Q: What does DFT-PBEsol give for Cd3Pr (Fm-3m, no. 225) (remark: 4f levels left out)?
A: The calculated band gap is 0.00 eV.

Q: What does DFT-PBEsol give for the Nb2Ca2O6F(111) surface (Fd-3m, no. 227)?
A: The surface energy is 0.46 J/m².

Task: estimate the DFT-r2SCAN result for Ta2NiN4 (P2/c, no. 13) (NSP calculation).
Answer: volume 11.7 Å³ per atom

Task: estimate the DFT-r2SCAN result for Sr2Ge (Fm-3m, no. 225).
Answer: volume 37.2 Å³ per atom
As measured, Sr2Ge (Pnma) has a volume of 33.67 Å³/atom (diffraction).

Q: What does DFT-r2SCAN give for MoCrLaN4 (Pnma, no. 62)?
A: The formation energy is -0.95 eV per atom.

Task: estimate the the learned potential PET-MAD, at its own relaxed structure and not DFT's result for ZnNaN (Pmn21, no. 31).
Answer: volume in a learned potential, at its own relaxed structure 14.00 Å³ per atom, formation energy in a learned potential, at its own relaxed structures -0.159 eV per atom and energy above rivals in a learned potential, at its own relaxed structures -42 meV per atom

Task: estimate the DFT-r2SCAN result for Co2ThY (I41md, no. 109).
Answer: spin polarisation of a current along its best direction 2 %, largest altermagnetic splitting 0.49 eV, mean altermagnetic splitting 0.085 eV and lead of the best altermagnetic order over the best other 14.0 meV per magnetic atom

Task: estimate the DFT-r2SCAN result for NbIn2O5 (Pc, no. 7).
Answer: calculated band gap 0.62 eV

Q: What does DFT-PBEsol give for Nb3N2 (R-3c)?
A: The density is 8.36 g/cm³ and the states at Fermi level is 0.53 per eV per atom.

Task: estimate the r2SCAN+U result for Li3Mg2Ni2IrO8 (Cmm2).
Answer: calculated band gap 0.35 eV

Q: What does r2SCAN+rVV10 give for Fe2GeS4 (P-42m, no. 111)?
A: The volume is 20.0 Å³ per atom.

Task: estimate the DFT-r2SCAN result for InMnPt2 (I4/mmm, no. 139).
Answer: gain of a spin spiral over the lowest collinear order 10.6 meV per magnetic atom, twist of the spin spiral 125 ° per nm, period of the spin spiral 29 Å and angle from collinear of the spiral's nearest spins that turn 47 °